{"formula": "orthorhombic SnZnSe2", "sg": "#31", "xc": "rev-vdW-DF2", "lattice constant a [Å]": 4.207, "lattice constant b [Å]": 11.82, "lattice constant c [Å]": 4.223, "density [g/cm³]": 5.409, "mean distance to the nearest neighbour [Å]": 2.647, "mean distance from Se to its 4 nearest neighbours [Å]": 2.738}
{"formula": "cubic V3Co", "sg": "#223", "case": "Pb_V center, 1 out of 24", "xc": "DFT-r2SCAN", "lattice constant a [Å]": 4.652, "mean distance from the doped site to its 14 nearest neighbours [Å]": 2.779, "change in volume per atom [%]": 2.374}
{"formula": "rhombohedral SrMg2Zn2In2", "sg": "#166", "xc": "DFT-r2SCAN", "lattice constant a [Å]": 4.628, "lattice constant c [Å]": 27.41}
{"formula": "eulytine (Bi4Si3O12)", "case": "Nb_Bi center, 1 out of 8", "xc": "DFT-r2SCAN", "lattice constant a [Å]": 10.24, "mean distance from the doped site to its 3 nearest neighbours [Å]": 2.042, "change in volume per atom [%]": -2.037}
{"formula": "orthorhombic perovskite ScAlO3", "case": "P_Al center, 1 out of 8", "xc": "DFT-HSE06", "lattice constant a [Å]": 5.279, "lattice constant b [Å]": 7.299, "lattice constant c [Å]": 4.953, "mean distance from the doped site to its 6 nearest neighbours [Å]": 2.064, "change in volume per atom [%]": 3.188}
{"formula": "MnFe2Pt2Ni5", "sg": "P4/mmm", "case": "Au substituting for Ni (next to 4 Fe, 4 Ni and 4 Pt), 10% Au", "xc": "DFT-PBEsol", "lattice constant a [Å]": 2.616, "lattice constant c [Å]": 17.80, "mean distance from the doped site to its 12 nearest neighbours [Å]": 2.671, "change in volume per atom [%]": 2.755}
{"formula": "A15 V3Ni", "case": "Ti_Ni center, 1 out of 8", "xc": "DFT-r2SCAN", "lattice constant a [Å]": 4.667, "mean distance from the doped site to its 12 nearest neighbours [Å]": 2.647, "change in volume per atom [%]": 1.709}
{"formula": "tetragonal Pt5Sn2", "sg": "#123", "case": "Bi_Sn center (12-fold site), 12.5% Bi doping", "xc": "DFT-r2SCAN", "lattice constant a [Å]": 4.035, "lattice constant c [Å]": 7.626, "mean distance from the doped site to its 12 nearest neighbours [Å]": 2.895, "change in volume per atom [%]": 1.027}
{"formula": "trigonal PdTl2F6", "sg": "#164", "xc": "DFT-HSE06", "lattice constant a [Å]": 6.005}
{"formula": "hexagonal FrYO2", "sg": "#194", "xc": "DFT-r2SCAN", "lattice constant a [Å]": 3.576, "lattice constant c [Å]": 13.90}
{"formula": "monoclinic Cu4Zn8Sn", "sg": "#12", "case": "Hg_Zn center (14-fold site), 1 out of 16", "xc": "DFT-r2SCAN", "lattice constant a [Å]": 10.06, "lattice constant b [Å]": 8.672, "lattice constant c [Å]": 5.045, "mean distance from the doped site to its 14 nearest neighbours [Å]": 2.910, "change in volume per atom [%]": 2.013}
{"formula": "SrSnF6", "sg": "P312", "xc": "DFT-HSE06", "lattice constant a [Å]": 5.549, "lattice constant c [Å]": 5.306, "density [g/cm³]": 3.759, "mean distance to the nearest neighbour [Å]": 2.034, "mean distance from Sn to its 6 nearest neighbours [Å]": 1.976}
{"formula": "monoclinic Pt6Ni5Al", "sg": "#12", "case": "Ir_Pt center (next to 1 Al, 7 Ni and 4 Pt), 16.7% Ir doping", "xc": "DFT-r2SCAN", "lattice constant a [Å]": 13.01, "lattice constant b [Å]": 5.450, "lattice constant c [Å]": 4.482, "mean distance from the doped site to its 12 nearest neighbours [Å]": 2.640, "change in volume per atom [%]": -0.696}
{"formula": "Pt2Te3", "sg": "C2/m", "case": "W substituting for Pt (next to 3 Pt and 3 Te), 1 in 12", "xc": "r2SCAN+rVV10", "lattice constant a [Å]": 6.970, "lattice constant b [Å]": 4.023, "lattice constant c [Å]": 17.43, "mean distance from the doped site to its 6 nearest neighbours [Å]": 2.663, "change in volume per atom [%]": 0.827}
{"formula": "orthorhombic ScZnVO4", "sg": "#74", "case": "F_O center (next to 2 Sc, 1 V and 1 Zn), 1 out of 16", "xc": "DFT-r2SCAN", "lattice constant a [Å]": 5.899, "lattice constant b [Å]": 6.180, "lattice constant c [Å]": 8.651, "mean distance from the doped site to its 4 nearest neighbours [Å]": 2.192, "change in volume per atom [%]": 1.188}
{"formula": "orthorhombic CsRbPb2Bi2", "sg": "#44", "xc": "DFT-HSE06", "lattice constant a [Å]": 7.099, "lattice constant b [Å]": 7.311, "lattice constant c [Å]": 10.19, "density [g/cm³]": 6.598, "mean distance to the nearest neighbour [Å]": 3.432, "shortest distance between two atoms [Å]": 3.025}
{"formula": "orthorhombic HgZnSSe", "sg": "#17", "xc": "DFT-HSE06", "lattice constant a [Å]": 5.776, "lattice constant b [Å]": 5.854, "lattice constant c [Å]": 5.776}
{"formula": "trigonal Pt5S4Se5Te", "sg": "#156", "xc": "r2SCAN+D3(BJ)", "lattice constant a [Å]": 3.684, "lattice constant c [Å]": 26.03}
{"formula": "trigonal ZrTaCSn", "sg": "#164", "case": "N_C center (next to 6 Zr), 1 out of 8", "xc": "DFT-r2SCAN", "lattice constant a [Å]": 3.311, "lattice constant c [Å]": 14.11, "mean distance from the doped site to its 6 nearest neighbours [Å]": 2.290, "change in volume per atom [%]": -0.598}
{"formula": "Ruddlesden-Popper Ba2ZrO4", "sg": "I4/mmm", "case": "V substituting for Zr, 1 in 5", "xc": "DFT-r2SCAN", "lattice constant a [Å]": 4.160, "lattice constant c [Å]": 13.40, "mean distance from the doped site to its 6 nearest neighbours [Å]": 1.975, "change in volume per atom [%]": -2.245}
{"formula": "monoclinic Na2BiSbO4", "sg": "#5", "case": "N_O center (3-fold site), 1 out of 16", "xc": "DFT-r2SCAN", "lattice constant a [Å]": 7.482, "lattice constant b [Å]": 7.371, "lattice constant c [Å]": 5.740, "mean distance from the doped site to its 3 nearest neighbours [Å]": 2.240, "change in volume per atom [%]": 0.176}
{"formula": "orthorhombic W2Ru5Co", "sg": "#38", "xc": "DFT-r2SCAN", "lattice constant a [Å]": 4.290, "lattice constant b [Å]": 5.421, "lattice constant c [Å]": 9.379}
{"formula": "tetragonal MgCrIn5", "sg": "#123", "case": "Cu_Cr center, 1 out of 4", "xc": "DFT-PBEsol", "lattice constant a [Å]": 4.637, "lattice constant c [Å]": 7.431, "mean distance from the doped site to its 8 nearest neighbours [Å]": 2.720, "change in volume per atom [%]": -0.215}
{"formula": "orthorhombic Ca2ZnO3", "sg": "#71", "xc": "DFT-HSE06", "lattice constant a [Å]": 3.253, "lattice constant b [Å]": 4.704, "lattice constant c [Å]": 9.722}
{"formula": "Co4PtNi", "sg": "P6/mmm", "xc": "DFT-r2SCAN", "lattice constant a [Å]": 4.045, "lattice constant c [Å]": 4.983}
{"formula": "tetragonal Y2Ag2Sn", "sg": "#127", "xc": "DFT-r2SCAN", "lattice constant a [Å]": 7.796, "lattice constant c [Å]": 3.904, "density [g/cm³]": 7.170, "mean distance to the nearest neighbour [Å]": 2.911, "shortest distance between two atoms [Å]": 2.773}
{"formula": "monoclinic La2Ni3Ga2", "sg": "#11", "case": "Sn_Ga center, 1 out of 8", "xc": "DFT-r2SCAN", "lattice constant a [Å]": 4.110, "lattice constant b [Å]": 7.070, "lattice constant c [Å]": 9.319, "mean distance from the doped site to its 5 nearest neighbours [Å]": 2.659, "change in volume per atom [%]": 1.653}
{"formula": "rhombohedral RbScS2", "sg": "#166", "xc": "DFT-HSE06", "lattice constant a [Å]": 3.850, "lattice constant c [Å]": 22.72, "density [g/cm³]": 3.322, "mean distance to the nearest neighbour [Å]": 2.783, "shortest distance between two atoms [Å]": 2.619, "measured": "a = 3.83 Å (single crystal, single-crystal X-ray diffraction)"}
{"formula": "monoclinic Au4Sn2Sb", "sg": "#11", "case": "Ag_Au center (7-fold site), 1 out of 16", "xc": "DFT-r2SCAN", "lattice constant a [Å]": 6.476, "lattice constant b [Å]": 5.660, "lattice constant c [Å]": 8.727, "mean distance from the doped site to its 7 nearest neighbours [Å]": 2.897, "change in volume per atom [%]": 0.223}
{"formula": "monoclinic Ba2GeNAs", "sg": "#11", "xc": "DFT-r2SCAN", "lattice constant a [Å]": 7.063, "lattice constant b [Å]": 4.203, "lattice constant c [Å]": 9.658}
{"formula": "Ca2Ir3RhP4", "sg": "C222", "xc": "DFT-r2SCAN", "lattice constant a [Å]": 5.823, "lattice constant b [Å]": 5.826, "lattice constant c [Å]": 9.514}
{"formula": "triclinic Cs2H2SSe", "sg": "#2", "xc": "DFT-r2SCAN", "lattice constant a [Å]": 7.403, "lattice constant b [Å]": 7.413, "lattice constant c [Å]": 7.958, "density [g/cm³]": 3.198, "mean distance to the nearest neighbour [Å]": 2.035, "mean distance from Cs to its 10 nearest neighbours [Å]": 3.612}